When SnS (alpha-SnS, orthorhombic Pnma) is measured, the band gap is 1.05 eV. When SnS [P4/nmm] is calculated with HSE06, the computed bandgap is 1.1 eV.